BaIrSb (I41md, No. 109), without spin polarization
functional: r2SCAN
ΔEf: -0.7 eV per atom

BeB2C2 (Cc, No. 9)
functional: r2SCAN
ΔEf: -0.1 eV per atom

CoWI5 (C2/m, No. 12)
functional: r²SCAN+U+rVV10
ΔEf: -0.2 eV per atom

YBe2F7 (Imma, No. 74)
functional: PBE
ΔEf: -3.5 eV per atom

LiAlSiO4 (Imma, No. 74)
functional: r2SCAN
ΔEf: -2.9 eV per atom
observed: LiAlSiO4 (eucryptite): formation enthalpy -507.1 kcal/mol, or -3.141 eV/atom (298 K)

Mn3Br4Cl4 (C2/m, No. 12)
functional: r²SCAN+rVV10
ΔEf: -1.2 eV per atom

Gd4C2Cl5 (Immm)
functional: r²SCAN+rVV10
ΔEf: -1.9 eV per atom

Cs2Hg3Te2O10 (P-1, No. 2)
functional: r2SCAN
ΔEf: -1.0 eV per atom

rock salt RbCl (Fm-3m, No. 225)
functional: PBE
ΔEf: -2.0 eV per atom
observed: formation enthalpy -430.5 kJ/mol (298 K, thermochemical table)

Fe3VO6 (Pna21, No. 33)
functional: r²SCAN+U
ΔEf: -1.9 eV per atom

Ge3As2Te3 (R3m)
functional: r²SCAN+D4
ΔEf: 0.0 eV per atom

KBiTc2O6 (R3, No. 146)
functional: HSE06+D3
ΔEf: -1.5 eV per atom

RbSbSe3 (P-1, No. 2)
functional: optB86b-vdW
ΔEf: -0.5 eV per atom

K3BCl6 (C2/m, No. 12)
functional: r²SCAN+rVV10
ΔEf: -1.8 eV per atom

KLi2Sb (R-3m, No. 166)
functional: r2SCAN
ΔEf: -0.7 eV per atom

VSe (P63/mmc, No. 194), without spin polarization
functional: r²SCAN+rVV10
ΔEf: -0.6 eV per atom

Cu2HfS2Cl2 (P-3m1)
functional: r²SCAN+rVV10
ΔEf: -1.2 eV per atom

NaHSO4·H2O (Cc)
functional: r²SCAN+rVV10
ΔEf: -1.5 eV per atom
observed: formation enthalpy -1421.7 kJ/mol for NaHSO4(H2O) (298.15 K)

Cu2MnGa (P4/nmm, No. 129)
functional: r²SCAN+rVV10
ΔEf: -0.1 eV per atom

Ta6CoGe2 (I422, No. 97)
functional: PBE
ΔEf: -0.3 eV per atom

Ni2AuSn4 (R-3m, No. 166)
functional: r2SCAN
ΔEf: -0.2 eV per atom

KBa2TaO5 (P4/nmm)
functional: r2SCAN
ΔEf: -2.9 eV per atom

Na2Ta3Se9 (Amm2)
functional: r2SCAN
ΔEf: -0.9 eV per atom

Sm2WSiO8 (I-4m2, No. 119)
functional: r2SCAN
ΔEf: -3.2 eV per atom